Simulation summary

Crystal; Space group; Method; Remark; Result; measured
tetragonal K5LiO2Po; P4/mmm, #123; r²SCAN+D3(BJ)-ATM; without LO-TO splitting; highest Γ-point phonon frequency 812 cm-1; -
tetragonal LaRh2PtB; P4/mmm, #123; DFT (r2SCAN); without LO-TO splitting; highest Γ-point phonon frequency 535 cm-1; -
tetragonal LuTe; P4/nmm, #129; r²SCAN+SOC; -; volume 27.3 Å3/atom; LuTe (Fm-3m): volume = 26.48 Å³/atom (diffraction)
monoclinic Na2HOCl; P21/m, #11; B1WC; -; calculated E_g (direct) 5.439 eV; -
Mg2La3In; P4/mmm; DFT (PBEsol); -; bulk modulus B 39 GPa; -
orthorhombic Mo2Ru3Ir2Rh; Amm2, #38; hybrid DFT (HSE06); -; formation energy -0.30 eV atom⁻¹; -
CuAg2In; I4/mmm; MACE-MPA-0 (machine-learned potential); -; volume 17.5 Å3/atom; -
δ-WN; P-6m2; DFT (PBEsol); -; volume 10.1 Å3/atom; volume = 10.23 Å³/atom (diffraction)